Compound; Symmetry; Case; Functional; Remark; Result; experimental value
delafossite AgScO2; R-3m, No. 166; -; DD-r²SCANH with spin-orbit coupling; -; DD-r²SCANH direct–fundamental gap difference E_g,dir − E_g 0.67 eV; -
C14 YMg2; P63/mmc; (10-13) surface; r²SCAN; -; surface energy σ 1.01 J/m²; -
Sc6CN2; C2/m, No. 12; -; r²SCAN; -; mean atomic volume 16.5 Å^3/atom; -
DyPd2Si2; I4/mmm; -; r²SCAN; -; mean atomic volume 16.9 Å^3/atom; -
FeIrO4; I4_1md, No. 109; -; r²SCAN; -; "largest atomic magnetic moment 3.63 μ_B; volume magnetization μ_0M 0.00 T; magnetic energy difference ΔE = E_other − E_FM (lowest-energy other order) -11 meV per magnetic atom"; -
Ni7GeC32O32; R3, No. 146; -; r²SCAN+rVV10; the magnetic order is undecided; "largest atomic magnetic moment 0.17 μ_B; volume magnetization μ_0M 0.02 T"; -
OsSbTe; P21/c; -; r²SCANh; -; computed band-gap energy 1.47 eV; -
Cd2SeS; P3m1, No. 156; -; r²SCAN; -; "hydrogenic donor ionization energy E_D 21.1 meV; hydrogenic donor radius 36.2 angstrom; total (electronic + ionic) dielectric constant ε_0 for screening of a point charge 9.4"; -
Ge2Se3; P2_1/c, No. 14; -; r²SCAN+rVV10; -; "G 12 GPa; elastic modulus (E) 30 GPa"; Ge2Se3 (amorphous): shear modulus = 8.86 GPa (glass, listed for glass transition range)
CdSb4Se7; P-3m1; -; r²SCAN+rVV10; -; "ρ 6.03 g/cm3; decomposition energy ΔE_d (compound minus competing phases) 20 meV atom⁻¹; energy of cohesion 2.96 eV per atom"; -
Bi3SbS6; P2_1/m, No. 11; -; the study of doping limits (r²SCAN+rVV10, against HSE06's band edges); -; E_pin(p-type) − E_VBM 0.55 eV; -
RbCeTe2; R-3m, No. 166; -; PBEsol; -; "weighted surface energy of the Wulff shape 0.297 J/m²; relative area of the most exposed facet family in the Wulff construction 85 %; particle flatness (Wulff model) 1.03; Wulff shape elongation 1; Wulff shape sphericity Ψ 0.84; E_form (5 nm NP) -1.159 eV per atom"; -
rock-salt HfN; Fm-3m; dilute Ge solute; r²SCAN; -; "solution energy of Ge 3.02 eV; solution energy of Ge referenced to its chemical potential at saturation 3.92 eV; volume change per Ge solute atom 15.5 Å³"; -
Y2Ru2Ga; Immm, No. 71; (001) slab; r²SCAN; -; surface energy σ 1.29 J/m²; -
La4Ga2O9; P2_1/c, No. 14; -; DD-r²SCANH with spin-orbit coupling; -; computed band-gap energy 6.43 eV; -
Mg2MnWO6; R3, No. 146; -; r²SCAN; -; computed band-gap energy 1.74 eV; -
Mo5Ge3C; P63/mcm; -; r²SCAN; -; net magnetization 0.00 μB/atom; -
NaPrO2; I4_1/amd, No. 141; -; r²SCAN; -; ΔH_f -2.85 eV per atom; -
Ta2BeSi; P21/m; (100) surface; the study of adsorption in HSE06+D4 (starting from r²SCAN's structures); -; ΔE_H* (HSE06+D4) -1.01 eV; -
TiSnO4; I4_1md, No. 109; -; a search for surface states (r²SCAN); -; computed band gap of the surface at the semilocal level 1.93 eV; -
Fe4Ti2O9; Cc; -; r²SCAN; -; "largest atomic magnetic moment 3.64 μ_B; volume magnetization μ_0M 0.00 T; magnetic energy difference ΔE = E_other − E_FM (lowest-energy other order) -92 meV per magnetic atom"; -
Ba2SiS4; P21/m; -; r²SCAN+rVV10; -; mean atomic volume 26.6 Å^3/atom; -
Hf3InC2 MAX phase; -; -; r²SCAN; -; ΔH_f -0.94 eV per atom; -
Zn15MoO16; Cm, No. 8; (010) slab; r²SCAN; -; surface energy σ 0.99 J/m²; -
Ge2Te2S; Fdd2, No. 43; -; r²SCAN+rVV10; -; mean atomic volume 31.6 Å^3/atom; -
Ca2Co3O8; C2/m; -; r²SCAN; -; "G 61 GPa; elastic modulus (E) 161 GPa"; -
CdBeSe2; Pna2_1, No. 33; -; DD-r²SCANH with spin-orbit coupling; -; computed band-gap energy 3.17 eV; -
chalcopyrite MgSnAs2; I-42d, No. 122; against: GaAs; G0W0 from r²SCAN; -; computed E_g^QP (G₀W₀) 1.49 eV; -
Hg3(BO3)2; R-3c, No. 167; (11-20) slab, atoms: as cut; r²SCAN+rVV10; -; "semi-local DFT ionization potential (IP) 5.82 eV; χ (semilocal DFT) 2.88 eV"; -
Ca2CdSe3; P3m1, No. 156; -; r²SCAN+rVV10; -; compression modulus 40 GPa; -
Sr3BiN; P6_3/mmc, No. 194; (10-11) slab; r²SCAN; may be polar; surface energy σ 0.69 J/m²; -
LaCuTeS; P2_1/c, No. 14; -; r²SCAN; -; mean atomic volume 23.8 Å^3/atom; volume = 23.46 Å³/atom (153 K, diffraction)